First-principles data

DFT-r2SCAN gives ZnIrMnTi in F4̄3m a cell volume per atom of 14 A^3/atom.

DFT-PBEsol predicts that Bi₃Y₄La₄Sb in I4mm has a cell volume per atom of 31 A^3/atom.

DFT-PBEsol gives CoCuLuP₂ in F222 a cell volume per atom of 13 A^3/atom.

PET-MAD-S 1.6 (machine-learned potential) predicts that Cu₃Au in I4/mmm has a cell volume per atom of 13 A^3/atom. As measured, Cu3Au (Pm-3m) has a volume of 13.08 Å³/atom (diffraction).

PET-OMAD-S (machine-learned potential) predicts that In₃Zr₅ in Fmmm (remark: doubtful: it relaxed to a cell whose proportions differ from the given one's by over 8%) has a cell volume per atom of 22 A^3/atom.

EAM (force field) predicts that NiPdFe in I4mm has a cell volume per atom of 13 A^3/atom.

MACE-MPA-0 (machine-learned potential) gives Zn₆Au₈FeMn in I4/mmm a cell volume per atom of 16 A^3/atom.

DFT-r2SCAN gives bcc tantalum a cell volume per atom of 18 A^3/atom. In experiments on it, the volume is 18.01 Å³/atom (diffraction).

DFT-r2SCAN gives HfAg7Au in Imm2 a cell volume per atom of 18 A^3/atom.

r2SCAN+D3(BJ) gives Po2As2Se in C2/m a cell volume per atom of 28 A^3/atom.

r2SCAN+rVV10 gives ordered Ti₂MnRh₂AuAl₁.₅Ga₀.₅ in Fmm2 a cell volume per atom of 14 A^3/atom.

HISS predicts that Al₂NbTi in P4/mmm has a cell volume per atom of 16 A^3/atom.

DFT (LDA) predicts that Al₄InN₂P₃ in R3m has a cell volume per atom of 17 A^3/atom.

DFT-PBEsol predicts that ordered Ba₀.₅Ca₀.₅MgPH in Imma has a cell volume per atom of 19 A^3/atom.

DFT-PBEsol predicts that ZnCa₂Si in Fm3̄m has a cell volume per atom of 23 A^3/atom.

MACE-MPA-0 (machine-learned potential) gives Mg2HfTiP3N in C2/m a cell volume per atom of 17 A^3/atom.